Simulation summary

At the GAM level, cubic gallium monoxide (F-43m, no. 216) shows a mean atomic volume of 15.1 Å³ per atom.

According to SOGGA, tetragonal strontium magnesium antimonide SrMgSb (I4/mmm, no. 139) (under 4 GPa) has a mean atomic volume of 26.4 Å³ per atom.

According to PBEsol, trigonal CdHgSeTe (P3m1, no. 156) has a mean atomic volume of 31.5 Å³ per atom.

At the PBEsol level, NaAu2AlF6 (R-3) shows a mean atomic volume of 12.9 Å³ per atom.

According to PET-OMat-S (machine-learned potential), trigonal sodium lithium zinc sulfide NaLiZnS<sub>2</sub> (P3m1, no. 156) has a mean atomic volume of 18.7 Å³ per atom.

According to LAK, orthorhombic GaAlPSb (Pmc2<sub>1</sub>, no. 26) has a mean atomic volume of 25.5 Å³ per atom.

According to LDA, cubic intermetallic NiIn<sub>2</sub> (Fm-3m, no. 225) has a mean atomic volume of 18.4 Å³ per atom.

At the HSE06 level, monoclinic Sc<sub>4</sub>GeSe<sub>2</sub>Te (P2/m, no. 10) shows a mean atomic volume of 21.7 Å³ per atom.

According to HISS, hcp aluminum (ε_[0001] = +1.6%, uniaxial) has a mean atomic volume of 16.4 Å³ per atom. As measured, unstrained Al (Fm-3m) has a volume of 16.41 Å³/atom (diffraction).

At the LDA level, Hf3Se2 (I4/mmm) shows a mean atomic volume of 19.8 Å³ per atom.

At the rVV10 level, monoclinic Ti<sub>3</sub>S<sub>5</sub>Se (Cm, no. 8) shows a mean atomic volume of 20.1 Å³ per atom.

At the r2SCAN+D4 level, Rb4AuI3 (Cmmm) (at 4 GPa) shows a mean atomic volume of 39.0 Å³ per atom.

At the r2SCAN-L level, cubic intermetallic Mg<sub>4</sub>Sc<sub>3</sub>Ag (Im-3m, no. 229) shows a mean atomic volume of 21.8 Å³ per atom.

According to r2SCAN, rhombohedral intermetallic Zr<sub>2</sub>Mo<sub>3</sub>Ir (R-3m, no. 166) has a mean atomic volume of 17.8 Å³ per atom.

At the PBEsol level, orthorhombic lanthanum scandium carbide LaScC (Pmmn, no. 59) shows a mean atomic volume of 22.2 Å³ per atom.

At the vdW-DF-cx level, LuAlSi (I41md) shows a mean atomic volume of 19.0 Å³ per atom.